Crystal & Symmetry & Functional & Result & observed \\
\hline
Bi2Sb2Te3 & R-3m & rVV10 & Hill shear modulus 19.82 GPa; Hill Young's modulus EH 50.31 GPa; elastic constant C11 70.16 GPa; elastic constant C12 21.66 GPa; elastic constant C13 26.19 GPa; elastic constant C33 44.43 GPa & - \\
PtNi4Al5 & P4/m & SevenNet-l3i5 (machine-learned potential) & Hill shear modulus 32.21 GPa; Hill Young's modulus EH 90.57 GPa; elastic constant C11 211.8 GPa; elastic constant C12 117.6 GPa; elastic constant C13 153.7 GPa; elastic constant C33 171.2 GPa & PtNi4Al5 (alloy, Pm-3m): Young's modulus = 184 GPa (scanning acoustic microscopy and depth-sensing indentation) \\
Nb2GaAl3 & R-3m & PBEsol & Hill shear modulus 91.11 GPa; Hill Young's modulus EH 227.0 GPa; elastic constant C11 263.9 GPa; elastic constant C12 88.83 GPa; elastic constant C13 86.26 GPa; elastic constant C33 289.5 GPa & - \\
Ba2PbS3 & P-3m1 & PBEsol & Hill shear modulus 26.32 GPa; Hill Young's modulus EH 67.32 GPa; elastic constant C11 83.53 GPa; elastic constant C12 28.37 GPa; elastic constant C13 39.86 GPa & - \\